DFT results

Fe13Mn3 [P4/mmm, No. 123] was studied in MEAM (force field) (remark: without LO-TO splitting), where its highest zone-center phonon equals 281 cm-1. B4N3As [Pmm2] was studied in DFT-HSE06, where its calculated smallest direct gap equals 1.362 eV. Within DFT-PBEsol, RuPdNi2Si4 [Pm] (+0.75% uniaxial strain along [010]) is found to have a volume of 12.9 Å³/atom. Within PBE+D3(BJ), PrBiSe2Cl2 [P4mm, No. 99] is found to have a largest spin moment on one atom of 1.916 μB. FeNi2As2O8 [Cmce, No. 64] was studied in DFT-r2SCAN, where its largest spin moment on one atom equals 3.670 μB. ZnSn3O4 [P4mm] was studied in PBE+D3(BJ), where its calculated smallest direct gap equals 1.597 eV. Pt2NiCu3 [P-3m1, No. 164] (-1% biaxial strain in the (0001) plane) was studied in MACE-MPA-0 (machine-learned potential), where its energy relative to the unstrained cell equals 3.043 meV/atom and its mean in-plane stress, positive in tension equals -3.753 GPa. Within SevenNet-l3i5 (machine-learned potential), La2CF [R-3m, No. 166] is found to have an elastic constant C44 of 14.84 GPa, a Poisson's ratio (Hill average) of 0.355, a longitudinal speed of sound in a polycrystal of 4.079 km/s, a transverse speed of sound in a polycrystal of 1.932 km/s and an elastic Debye temperature of 237.1 K. Ni [P6_3/mmc, No. 194] was studied in EAM (force field) (remark: without LO-TO splitting), where its highest zone-center phonon equals 316 cm-1. Zr3N4 [Fd-3m, No. 227] was studied in HSE06@PBE, where its calculated smallest direct gap equals 1.948 eV. Measurements on Zr3N4 (cubic Th3P4 type, I-43d) find a band gap of 1.6 eV (direct; spectroscopy combined with theory, soft X-ray spectroscopy). AlCu2GaO4 [P-3m1, No. 164] was studied in mBJ, where its electron effective mass equals 0.64 m_e. Within DFT-PBEsol, Na6CS [Pmmm, No. 47] is found to have a formation energy of 0.15 eV/atom. Within DFT-PBEsol, CdZnO2 [P3m1] is found to have an energy relative to the Cm (form 1) structure of 15.96 meV/atom. ZrCu2Au [Fm-3m, No. 225] was studied in SCAN, where its formation energy equals -0.38 eV/atom. Within DFT-PBE, Fe5Co3 [Im-3m] is found to have a magnetic moment of 2.31 μB/atom. MoSSe [P-6m2, No. 187] (-2.4% uniaxial strain along [1-100]) was studied in PBE+D3(BJ), where its mean transverse strain equals 0.455 %. AlN [P6_3/mmc, No. 194] was studied in DFT (LDA) (remark: without LO-TO splitting), where its highest zone-center phonon equals 895 cm-1. As measured, AlN (F-43m) has a highest zone-centre phonon of 646 cm⁻¹ (film, infrared spectroscopic ellipsometry). BaSrTi2O6 [I4mm, No. 107] (+1.2% biaxial strain in the (001) plane) was studied in GLLB-SC, where its electron effective mass equals 0.81 m_e. Within DFT-HSE06, GaAl2B2As5 [Imm2, No. 44] (-2% uniaxial strain along [100]) is found to have a calculated smallest direct gap of 1.123 eV. Within GLLB-SC, BaSrHfSnO6 [F-43m, No. 216] is found to have a calculated band gap of 7.04 eV. Ba4Zr3SnO12 [P4/mmm, No. 123] (-1% biaxial strain in the (001) plane) was studied in MACE-MPA-0 (machine-learned potential), where its lowest optical phonon at the zone centre (negative if imaginary) equals 58.51 cm⁻¹. Bi2Al4O9 [Pbam] (-1% uniaxial strain along [010]) was studied in DFT-PBE, where its volume equals 12.3 Å³/atom. Measurements on unstrained Bi2Al4O9 (Pbam) find a volume of 11.87 Å³/atom (diffraction). ScAlAs2 [I4_1/amd, No. 141] was studied in DFT-r2SCAN (remark: doubtful: it includes the strain energy of another functional's geometry), where its energy relative to the P4/mmm structure equals 7.77 meV/atom. Within optB88-vdW, Sb4TeSe [P-3m1, No. 164] (remark: doubtful) is found to have a density of states within about 0.4 eV of the Fermi level of 0.437 states/eV per atom. beta-GaSe (started as P63/mmc) was studied in PBE+D3(BJ), where its bulk modulus equals 31 GPa. In experiments on GaSe (P-6m2), the bulk modulus is 34 GPa (give or take 2, by compression). Within PBE+U, RbBaNiO3 [Cmce, No. 64] is found to have a lattice constant a of 5.843 Å, a lattice constant b of 11.71 Å and a lattice constant c of 12.88 Å. Within HSE06@PBE, Sr2ZrSnO6 [P4/mmm, No. 123] is found to have a calculated smallest direct gap of 5.559 eV. Within DFT-PBE, Tm3Mn4Ge4 [Immm] is found to have a formation energy of -0.46 eV/atom. PtNi3Al4 [P4/mmm, No. 123] (+1% biaxial strain in the (100) plane) was studied in DFT-PBE, where its density of states within about 0.2 eV of the Fermi level equals 0.403 states/eV per atom, its energy relative to the unstrained cell equals 1.119 meV/atom and its mean in-plane stress, positive in tension equals 1.266 GPa. zuktamrurite (FeP2) was studied in DFT (LDA), where its volume equals 12.1 Å³/atom. Within DFT-PBEsol, GaRu2Al [Fm-3m, No. 225] (remark: without LO-TO splitting) is found to have a highest zone-center phonon of 323 cm-1. Within rev-vdW-DF2, a free-standing 2D crystal of Sb2Se2Te (+1.5% biaxial strain in its plane) is found to have a lowest optical phonon at the zone centre (negative if imaginary) of 45.35 cm⁻¹.